With AM05, we obtain for Cd₂AsBr [P3m1, No. 156] (on the lattice of Cd2AsCl) a softest optical mode frequency at q = 0 (negative if unstable) of 34.10 cm-1.
Calculations on fcc Sn with GGA-PBE yield a mean atomic volume of 27.8 Å3/atom. As measured, Sn (I41/amd) has a volume of 27.06 Å³/atom (298 K, diffraction).
With r2SCAN+D3(BJ), we obtain for AlB₇N₈ [Cm, No. 8] (at 2 GPa) a longest B bond length in the first coordination shell of 1.518 angstrom and a volume change of -5.952 %.
Calculations on HfZr2SiO8 [Pmm2] with GGA-PBE yield a hole conductivity effective mass (directional harmonic mean) of 1.441 m₀.